Computed values

O8Ti3Zr (No. 115), -1.2% isotropic strain within the (001) plane / PET-MAD-S 1.6+D3(BJ) (machine-learned potential) / mean atomic volume: 11.9 Å^3/atom
CuPt-type As2GaIn, +2.4% isotropic strain within the (0001) plane / PET-OMat-S (machine-learned potential) / mean atomic volume: 27.8 Å^3/atom
VO2 (vanadium(IV) oxide) (No. 102) / GGA-PBE (remark: not the ground state) / electronic density of states near the Fermi level (within about 0.4 eV): 0.623 states/eV per atom / largest on-site spin moment: 0.814 μ_B
IrMgP2 (No. 160) / MACE-MPA-0 (machine-learned potential) (remark: doubtful: it relaxed to a cell whose proportions differ from the given one's by over 8%) / mean atomic volume: 20.5 Å^3/atom
CoCuPt (No. 156), -1.6% isotropic strain within the (0001) plane / GGA-PBE / magnetization M: 0.62 μB/atom
AsCa3N (No. 221) / r²SCAN / calculated E_g: 1.08 eV
MoNbSe8W2 (No. 44), pressurized to 3 GPa / PBE+D3(BJ) / unit cell dimension a: 3.283 Å / unit-cell parameter b: 24.52 Å / cell parameter along the c axis: 5.690 Å / ρ_calc: 8.613 g/cc / avg. NN distance r_NN: 2.530 Å / shortest Nb–neighbor distance in the first coordination shell: 2.551 Å
Mg3O4Zn (No. 166), under uniaxial strain of +1% in the [0001] direction, other dimensions fixed / SevenNet-0 (machine-learned potential) / strain energy per atom: 0.850 meV/atom / uniaxial stress σ (positive in tension): 2.762 GPa
Ga3InSe3Te (No. 156), [11-20] axis strained uniaxially by +1% / PBE+D3(BJ) / lowest ω_opt(Γ) (< 0 if imaginary): 17.71 1/cm
GdNi2Si3 (P6/mmm) / GGA-PBEsol / mean atomic volume: 14.0 Å^3/atom
AlO4ScZn (No. 160) / PW91 / conduction-band effective mass: 0.40 m_e
dhcp aluminium, +1% isotropic strain within the (0001) plane / PET-OMat-S (machine-learned potential) / mean atomic volume: 16.6 Å^3/atom; vs experiment: unstrained Al (Fm-3m): volume = 16.41 Å³/atom (diffraction)